Calculated properties

Mn₃Fe₃Pt₂Ni₂ (P4mm), at 1.5 GPa by r2SCAN meta-GGA -> magnetic moment 2.15 μ_B/atom
DyLi₂Pb (Fm3̄m) by HISS (remark: doubtful: the run may have ended in a false, metastable or unconverged electronic or spin state) -> magnetic moment 1.14 μ_B/atom
RbMnSb (P4/nmm), on the lattice of RbMnAs by DFT-LDA (remark: doubtful: it relaxed to a cell whose proportions differ from the given one's by over 8%) -> magnetic moment 0.00 μ_B/atom
Hf₂TiIrO₈ (C2/m) by DFT-LDA -> magnetic moment 0.06 μ_B/atom
LaMnNP (P4/nmm), (001)-layered antiferromagnetic order by TM -> magnetic moment 0.00 μ_B/atom
NaCuMnSe₂ (Cm), (001) in-plane biaxial strain of -1.6% by HSE06 hybrid DFT -> magnetic moment 0.00 μ_B/atom
NpAl₂ (Fd3̄m) by PBEsol+SOC -> magnetic moment 1.20 μ_B/atom [expt.: saturation moment per atom 0.4033 μB (bulk magnetization)]
Co₄In₃Ge (P4/mmm), at 10 GPa by r2SCAN meta-GGA -> magnetic moment 0.33 μ_B/atom